{"formula": "PtAu", "sg": "P4/nmm", "xc": "DFT (r2SCAN)", "volume [Å³/atom]": 16.4}
{"formula": "GeP (germanium phosphide)", "sg": "R-3m", "xc": "rev-vdW-DF2", "volume [Å³/atom]": 21.8, "experiment": "GeP (C2/m): volume = 20.75 Å³/atom (90 K, diffraction)"}
{"formula": "wurtzite CdSe", "sg": "P63mc", "xc": "Stillinger-Weber (force field)", "volume [Å³/atom]": 27.7, "experiment": "volume = 28.05 Å³/atom (diffraction)"}
{"formula": "Sc12Ir2Te3Se", "sg": "P-6", "xc": "BEEF-vdW", "volume [Å³/atom]": 21.9}